First-principles data

trigonal In₂AlSb₃ (P3m1, #156), lead on the aluminum site (Pb(Al)), sublattice concentration 1/4 by DFT-PBE => substitution energy E_sub 0.69 eV
monoclinic BiSbTe₃ (P2/m, #10) by PBE+D3(BJ) => lattice parameter along the a axis 7.509 Å, lattice parameter b 4.325 Å, unit cell dimension c 10.36 Å, density 7.258 g/cm³, average nearest-neighbor distance 3.053 Å, cell angle beta (conventional cell) 104.0 deg
chalcopyrite CdGeAs₂(110) surface, 16.8 Å thin film by DFT-PBE => ionisation energy 4.92 eV
cubic KBH₄(110) surface (F-43m, #216), 9.4 Å thin film by DFT-PBE => E_vac − E_CBM 1.23 eV
rock-salt HfC (Fm-3m), (001) surface, 20.7 Å film by DFT-PBEsol => specific surface energy 1.96 J m⁻²; vs observed: HfC (phase not stated): mean surface energy 1.825 J/m² (1773 K, multiphase equilibrium)
rhombohedral Sb₂STe₂ (R3m, #160), freestanding sheet, 1-layer by PBE+D3(BJ) => cleavage energy 0.48 J m⁻²
SrSi2 (P4332), (001) surface, 6.5 Å film by DFT-PBEsol => average nearest-neighbor distance 2.607 Å, distance between the top and bottom atomic planes of the slab 5.109 Å, minimum distance between any two atoms 2.328 Å
monoclinic WMo₃S₅Se₃ (Pm, #6), neutral molybdenum-site vacancy (V(Mo)) (next to 4 S and 2 Se), relative to the pure elements, supercell of 24 atoms by DFT (LDA) (remark: doubtful: it includes the strain energy of another functional's geometry) => energy of formation 5.96 eV
wolframite-type ScTaO₄(001) surface, 5.1 Å thin film by DFT-PBEsol => ionisation energy 6.86 eV
trigonal MgGeN₂(11-20) surface (P3m1, #156), 12.8 Å thin film by vdW-DF-C09 => theoretical energy band gap 0.63 eV; vs observed: MgGeN2 (Pna21): band gap 4.28 eV (film, optical transmittance)
monoclinic ordered MoTe₀.₅S₁.₅ (Cm, #8) by PBE+D3(BJ) => harmonic mean of the directional hole effective masses 0.912 mₑ
Y4Hf3SnO14 (R-3m) by DFT-r2SCAN => volume per atom 12.9 Å³/atom
rhombohedral CaSiGe(11-20) surface (R3m, #160), 5.8 Å thin film by r2SCAN+D3(BJ) (remark: doubtful: it includes the strain energy of another functional's geometry) => specific surface energy 1.12 J m⁻²
tetragonal Cs₂TiBrICl₄(100) surface (I4mm, #107), 3.7 Å thin film by B3LYP => ionisation energy 6.98 eV
trigonal Ag₅Cu₂Al₅ (P3m1, #156) by DFT-PBE => DOS near E_F (about ±0.4 eV) 0.354 states/eV per atom
HfTa4C5 (R-3m) by MACE-MPA-0 (machine-learned potential) => elastic constant C44 244.3 GPa, polycrystalline Poisson's ratio ν (Hill average) 0.247
tetragonal CuO (P4₂/mmc, #131) by DFT-PBE => DOS near E_F (about ±0.2 eV) 0.563 states/eV per atom, ⟨v_F⟩ 2.915 10⁵ m/s
VO₂, thin film exposing the (100) face, thickness ≈ 9 Å, S substituted for the outermost O by RPBE => DOS near E_F (about ±0.2 eV) 0.363 states/eV per atom, spin polarization around the Fermi energy 89.95 %, maximum local spin moment 1.399 Bohr magnetons
orthorhombic NbMo(010) surface (Cmmm, #65), 13.8 Å thin film by DFT-PBE => average nearest-neighbor distance 2.750 Å, distance between the top and bottom atomic planes of the slab 11.51 Å, minimum distance between any two atoms 2.685 Å
monoclinic ordered Sc₀.₅In₀.₅N (C2/m, #12) by DFT-PBEsol => minimum distance between any two atoms 2.229 Å
Au3Ag3Sn2 (P-6m2), neutral Ag-on-Sn antisite (site 2 of 2), 24-atom cell by DFT-PBE (remark: doubtful) => DOS near E_F (about ±0.4 eV) 0.269 states/eV per atom
trigonal Ga₅BP₆ (P3m1, #156), neutral gallium on the phosphorus site (Ga(P)) (site 3 of 6), simulation box of 36 atoms by DFT-PBEsol => theoretical E_LUMO − E_HOMO 0.000 eV
Al2PAs (R3m), S substituting for As, under +1.2% of biaxial strain in the (0001) plane ({111} on the underlying cubic axes), 1 in 7 by DFT-PBE => substitution energy E_sub 0.15 eV
CuPt-ordered GaP₀.₅As₀.₅(11-20) surface, 6.0 Å thin film by PET-MAD-S 1.6 (machine-learned potential) => specific surface energy 0.80 J m⁻²
trigonal Mg₂CdZnTe₄ (P3m1, #156), antimony on the cadmium site (Sb(Cd)), sublattice concentration 1/4 by WC (remark: doubtful: it includes the strain energy of another functional's geometry) => substitution energy E_sub 2.23 eV
trigonal YAlN₂ (P3m1, #156) by DFT-PBEsol => E_f -1.34 eV atom⁻¹
rhombohedral CdGa₄As₄S (R3m, #160) by DFT-r2SCAN => E_f -0.52 eV atom⁻¹
rhombohedral Li₂TaNbS₆ (R3, #146) by DFT-PBE => E_f -0.96 eV atom⁻¹
MnP-type PtGe(001) surface (Pnma, #62), 6.1 Å thin film by DFT-PBEsol => DOS near E_F (about ±0.2 eV) 0.507 states/eV per atom
Sc5Al3N8 (P-6m2), C substituting for N (site 1 of 5), 12.5% C by DFT-PBEsol (remark: doubtful: the moment doesn't fit the electron count, so bands are partly filled on this k-mesh) => total magnetic moment per cell 0.569 Bohr magnetons, maximum local spin moment 0.176 Bohr magnetons
SnPb2Mg3Se6 (C2/m) by DFT-r2SCAN => minimum distance between any two atoms 2.770 Å
tetragonal Ti₃MoRuCo (P4mm, #99), tantalum on the titanium site (Ta(Ti)) (next to 4 Mo and 4 Ru), +0.5% equibiaxial strain parallel to (001), Ta doping level 16.7% by revPBE => DOS near E_F (about ±0.4 eV) 0.733 states/eV per atom, spin polarization around the Fermi energy 2.94 %, total magnetic moment per cell 0.695 Bohr magnetons, maximum local spin moment 0.607 Bohr magnetons